| Compound | Space group | System | Method | Remark | Result | measured |
|---|---|---|---|---|---|---|
| NaLiCl$_2$ | P4/mmm, tetragonal | -4.5% equibiaxial strain in (001) | DFT-PBE | doubtful | lowest optical phonon frequency at Γ (imaginary shown as negative) -107.4 cm^-1 | - |
| IrCu | R-3m | started as CuPt type | DFT-PBEsol | - | V/N 13 Å³/atom | - |
| Nb$_4$TaN$_5$ | P-6m2, hexagonal | +2% uniaxial deformation along [0001], cell otherwise fixed | PET-OMAD-S (machine-learned potential) | - | strain energy 9.122 meV/atom; uniaxial stress (+ tensile, − compressive) 13.31 GPa | - |
| InGa$_5$P$_5$As | P3m1, trigonal | - | revPBE | - | V/N 23 Å³/atom | - |
| Fe3Ni5Zn2 | P4/mmm | - | DFT-PBE | - | cell parameter a 2.582 Å; c lattice constant 17.47 Å; mass density 8.435 g/cm^3; mean nearest-neighbour (NN) spacing 2.516 Å; shortest Zn–X distance (X in the first shell) 2.551 Å; distance from zinc to the furthest atom in its first coordination sphere 2.582 Å | - |
| PbHfNP | - | sheet, -1.5% biaxial strain in its plane | DFT-PBE | doubtful | work function φ 4.8 eV | - |
| YSi$_3$ | Pm-3m, cubic | at a pressure of 10 GPa | DFT-PBEsol | - | Fermi velocity averaged over the Fermi surface 7.540 10⁵ m/s | - |
| brookite TiO2 | Pbca | -0.8% biaxial strain in the (010) plane | PBE0 | - | computed lowest direct band-gap energy E$_{dir}$ 4.614 eV | unstrained TiO2 (brookite, Pbca): band gap = 3.2 eV (direct) |
| In | Pm-3m | - | r2SCAN+D3(BJ) | - | electronic density of states near the Fermi level (within about 0.2 eV) 0.510 states/eV per atom; Fermi velocity averaged over the Fermi surface 14.28 10⁵ m/s | - |
| InAlPBi | R3m, rhombohedral | -3% equibiaxial strain in (0001) | DFT-PBEsol | doubtful | electronic density of states near the Fermi level (within about 0.2 eV) 0.050 states/eV per atom | - |
| ScYN$_2$ | P3m1, trigonal | - | DFT-PBE | - | θ$_D$^el 451.6 K | - |
| KAg2PS4 | I-42m | - | HSE06@PBE | - | computed energy band gap 2.4 eV | band gap = 2.92 eV (powder, optical absorption edge) |